Computed values

MACE-MPA-0 (machine-learned potential) gives ZrPCl (P-4m2, #115) a frequency of the lowest Γ-point optical mode (negative values denote imaginary frequencies) of -67.36 cm^-1.
PBEsol gives Sr2MgMoO6 (I4/m) (+2.4% uniaxial strain along [100], other dimensions held) a frequency of the lowest Γ-point optical mode (negative values denote imaginary frequencies) of -57.13 cm^-1.
CHGNet 0.3.0 (machine-learned potential) gives AlB2-type titanium diboride (P6/mmm, #191) (under 16 GPa) a frequency of the lowest Γ-point optical mode (negative values denote imaginary frequencies) of 234.9 cm^-1.
PBEsol gives MgAl3 (Cmmm) a frequency of the lowest Γ-point optical mode (negative values denote imaginary frequencies) of 113.2 cm^-1.
PBE gives WO3 (P4/nmm) a frequency of the lowest Γ-point optical mode (negative values denote imaginary frequencies) of -162.5 cm^-1.
SevenNet-l3i5 (machine-learned potential) predicts that AlGe2TaO6 (P4/mmm, #123) has a frequency of the lowest Γ-point optical mode (negative values denote imaginary frequencies) of -305.9 cm^-1.
PBE predicts that rutile MgF2 (P42/mnm) (-0.8% biaxial strain in the (001) plane) has a frequency of the lowest Γ-point optical mode (negative values denote imaginary frequencies) of 80.82 cm^-1 and an average high-frequency dielectric constant of 1.974. Experimentally, unstrained MgF2 (rutile, P42/mnm) has an electronic permittivity of 1.9.
LDA gives CdHgSSe (P3m1) (+2% biaxial strain in the (0001) plane, other dimensions held) a frequency of the lowest Γ-point optical mode (negative values denote imaginary frequencies) of 31.63 cm^-1.
r2SCAN predicts that Ta2MoHg (Fm-3m, #225) (under 12 GPa) has a frequency of the lowest Γ-point optical mode (negative values denote imaginary frequencies) of 134.1 cm^-1.
MACE-MPA-0 (machine-learned potential) predicts that BaInAlO4 (R3m, #160) has a frequency of the lowest Γ-point optical mode (negative values denote imaginary frequencies) of 53.56 cm^-1.
rigid-ion Morse (force field) predicts that ZrGeO4 (P4/nbm) has a frequency of the lowest Γ-point optical mode (negative values denote imaginary frequencies) of 145.6 cm^-1.
PET-MAD-S 1.6 (machine-learned potential) gives Mg2PbP2 (P-4m2, #115) a frequency of the lowest Γ-point optical mode (negative values denote imaginary frequencies) of 79.74 cm^-1.
PBEsol gives ordered Mg0.5Cd0.5Te (P3m1, #156) a frequency of the lowest Γ-point optical mode (negative values denote imaginary frequencies) of 30.91 cm^-1.
PET-OMat-S (machine-learned potential) predicts that delta2-molybdenum mononitride (under 2.5 GPa) has a frequency of the lowest Γ-point optical mode (negative values denote imaginary frequencies) of 157.9 cm^-1.
PBE gives rubidium hydroxide (RbOH) (Cmcm, #63) (remark: doubtful) a frequency of the lowest Γ-point optical mode (negative values denote imaginary frequencies) of -160.1 cm^-1.
PBE+D3(BJ) gives ordered In0.5Ga0.5Se (P-6m2, #187) a frequency of the lowest Γ-point optical mode (negative values denote imaginary frequencies) of 18.06 cm^-1.
MACE-MPA-0 (machine-learned potential) gives SrPbZrNbO6 (I-4) a frequency of the lowest Γ-point optical mode (negative values denote imaginary frequencies) of -67.19 cm^-1.
PET-MAD-S 1.6 (machine-learned potential) gives nickel disilicide (NiSi2) (Fm-3m, #225) (under 4 GPa) a frequency of the lowest Γ-point optical mode (negative values denote imaginary frequencies) of 339.1 cm^-1.
PET-OMat-S (machine-learned potential) predicts that In2AlSb3 (I-4m2, #119) (+1% biaxial strain parallel to (001), zero out-of-plane strain) has a frequency of the lowest Γ-point optical mode (negative values denote imaginary frequencies) of 40.80 cm^-1.
PET-OMAD-S (machine-learned potential) predicts that cupric oxide (CuO) (P4_2/mmc, #131) (biaxial ε∥ = +1.5%, (001) plane) has a frequency of the lowest Γ-point optical mode (negative values denote imaginary frequencies) of 163.7 cm^-1.
PBE predicts that Li4H3O3Cl (P2_1/m, #11) has a frequency of the lowest Γ-point optical mode (negative values denote imaginary frequencies) of 95.28 cm^-1, an average high-frequency dielectric constant of 2.308 and a zero-frequency electronic refractive index (directional average) of 1.519.
MACE-MPA-0 (machine-learned potential) predicts that MgSc2ZrO6 (P2_1/c, #14) has a frequency of the lowest Γ-point optical mode (negative values denote imaginary frequencies) of -68.65 cm^-1.
PET-OMAD-S (machine-learned potential) gives scandium phosphate (ScPO4) (I-4, #82) (biaxial ε∥ = +0.8%, (001) plane) a frequency of the lowest Γ-point optical mode (negative values denote imaginary frequencies) of 44.69 cm^-1.
CHGNet 0.3.0 (machine-learned potential) gives niobium pentoxide (Nb2O5) (Pmmn, #59) (uniaxial strain ε = -1% along [001]) a frequency of the lowest Γ-point optical mode (negative values denote imaginary frequencies) of 36.36 cm^-1.
optB88-vdW predicts that platinum disulfide (PtS2) (P-3m1, #164) (uniaxial strain ε = +3% along [1-100]) has a frequency of the lowest Γ-point optical mode (negative values denote imaginary frequencies) of 278.8 cm^-1.
PBEsol gives ordered In0.5Ga0.5As0.5Sb0.5 (P3m1, #156) a frequency of the lowest Γ-point optical mode (negative values denote imaginary frequencies) of 37.51 cm^-1.
PBEsol gives α-cristobalite silica (biaxial ε∥ = -1%, (100) plane) a frequency of the lowest Γ-point optical mode (negative values denote imaginary frequencies) of 44.51 cm^-1 and an average high-frequency dielectric constant of 2.280. In the lab, unstrained SiO2 (P43212) shows an electronic permittivity of 2.211 (in the basal plane).
MACE-MPA-0 (machine-learned potential) gives WC-type TaC (P-6m2) a frequency of the lowest Γ-point optical mode (negative values denote imaginary frequencies) of 354.1 cm^-1.
PBEsol predicts that hexagonal-diamond germanium (under uniaxial strain of +1% in the [11-20] direction, other dimensions fixed) has a frequency of the lowest Γ-point optical mode (negative values denote imaginary frequencies) of 45.93 cm^-1.
PBE+D3(BJ) predicts that 1T-tantalum disulfide (P-3m1, #164) has a frequency of the lowest Γ-point optical mode (negative values denote imaginary frequencies) of 226.0 cm^-1.
r2SCAN predicts that In2AsBi (P-4m2, #115) has a frequency of the lowest Γ-point optical mode (negative values denote imaginary frequencies) of 27.43 cm^-1.
PBEsol predicts that Mg3Sb2 (P-3m1) (-3% biaxial strain in the (10-10) plane, other dimensions held) has a frequency of the lowest Γ-point optical mode (negative values denote imaginary frequencies) of 80.47 cm^-1.